| Crystal | Space group | System | experiment | Method | Remark | Result |
|---|---|---|---|---|---|---|
| CoIn$_{3}$ | P4$_{2}$/mnm | - | - | WC | doubtful: it includes the strain energy of another functional's geometry | energy of formation 0.00 eV per atom |
| ReRu | P3m1 | -3% (0001) biaxial strain | - | PET-OMat-S (machine-learned potential) | - | energy relative to the unstrained cell 56.40 meV/atom; mean in-plane stress, positive in tension -23.77 GPa |
| ScGa$_{5}$N$_{6}$ | Cm | - | - | DFT (PBE) | - | mean electron mass 0.21 electron masses |
| MgAs$_{2}$O$_{6}$ | P4$_{2}$/mnm | - | - | r2SCAN meta-GGA | - | calculated smallest direct gap 1.210 eV |
| ordered Si$_{0.5}$Ge$_{0.5}$ | Imm2 | - | - | DFT (PBE) | - | calculated smallest direct gap 0.470 eV |
| CdSeMoO6 | - | sheet, +1% biaxial strain in its plane | - | DFT-LDA | - | calculated smallest direct gap 3.268 eV |
| Cr3S4 | - | sheet | - | WC | - | net moment 1.32 μB per atom |
| Cs$_{2}$LiLuCl$_{6}$ | R$\bar{3}$m | uniaxially strained by -1.2% along [11$\bar{2}$0] | - | DFT (PBE) | - | hole mass (harmonic mean over directions) 1.317 m_e |
| ordered Al$_{0.2}$Sc$_{0.8}$N | R$\bar{3}$m | -1% (0001) biaxial strain | - | DFT (PBE) | doubtful: the gap is so narrow that the bands may be inverted | hole mass (harmonic mean over directions) 0.396 m_e |
| Al$_{3}$PAs$_{2}$ | I$\bar{4}$m2 | +2.25% [100] uniaxial strain, lateral dimensions fixed | - | DFT-LDA | - | lowest optical phonon at the zone centre (negative if imaginary) 92.00 cm⁻¹; mean electronic relative permittivity 9.221; long-wavelength refractive index (mean over directions) 3.037 |
| TeSe$_{5}$ | C2 | +2.4% biaxial strain in (001), no Poisson relaxation | - | PBEsol+D3 | - | calculated smallest direct gap 0.275 eV |
| W$_{3}$Re | Immm | - | - | DFT (PBEsol) | - | volume 15.4 Å³ per atom |
| Na$_{3}$CuO$_{3}$ | P4$_{2}$/mnm | -1.5% (110) biaxial strain | - | B3LYP | - | calculated smallest direct gap 3.062 eV |
| CoAg | R-3m | at 9 GPa | - | EAM (force field) | - | volume 13.6 Å³ per atom |
| Cs$_{2}$TlNiF$_{6}$ | Fm$\bar{3}$m | - | - | DFT (PBE) | - | net moment 0.10 μB per atom |
| zincblende BN | - | +2% biaxial strain in (001), no Poisson relaxation | unstrained BN (zinc blende (cubic), F-43m): highest zone-centre phonon = 1056 cm⁻¹ (Raman scattering) | DFT (PBE) | without LO-TO splitting | top optical phonon 988 cm⁻¹ |
| Rb$_{2}$TeCl$_{6}$ | Fm$\bar{3}$m | under an applied pressure of 1 GPa | Rb2TeCl6 (Fm-3m) at ambient pressure: density = 3.146 g/cm³; Rb2TeCl6 (K2PtCl6 type, Fm-3m) at ambient pressure: a = 10.233 Å (single crystal, Weissenberg and precession X-ray) | DFT (PBEsol) | - | lattice constant a 9.977 Å; density 3.420 g/cm³; mean distance to the nearest neighbour 2.747 Å; mean distance from the Rb site to its 12 nearest neighbours 3.527 Å |
| ordered AlAs$_{0.25}$Sb$_{0.75}$ | I$\bar{4}$2m | +2.4% (001) biaxial strain | - | DFT (PBEsol) | doubtful | static permittivity 13.5 |
| Sn3SiGe4 | P3m1 | -1.5% biaxial strain in the (11-20) plane | - | DFT (PBE) | doubtful | energy relative to the unstrained cell 2.311 meV/atom |
| Cs$_{2}$NaYCl$_{6}$ | Fm$\bar{3}$m | under an applied pressure of 1 GPa | - | DFT-LDA | - | calculated band gap 4.86 eV |
| ScN | F$\bar{4}$3m | same cell size and shape as InN | - | DFT (PBE) | - | shear modulus (Hill average) 47.38 GPa; Young's modulus (Hill average) 121.3 GPa; elastic constant C11 132.6 GPa; elastic constant C12 72.00 GPa; elastic constant C44 63.94 GPa |
| olivine LiMnAsO$_{4}$ | - | uniaxially strained by +1% along [001] | - | DFT (PBE) | not the ground state | hole mass (harmonic mean over directions) 2.262 m_e; largest spin moment on one atom 4.139 μB; energy relative to the unstrained cell 0.470 meV/atom; uniaxial stress, positive in tension 1.293 GPa |
| TiO$_{2}$ | Pnma | - | TiO2 (P42/mnm): volume = 10.39 Å³/atom (diffraction) | DFT (PBE) | - | volume 17.0 Å³ per atom |
| ordered RbTa$_{0.5}$Nb$_{0.5}$O$_{3}$ | Fm$\bar{3}$m | - | - | revTPSS | - | mean electron mass 0.39 electron masses |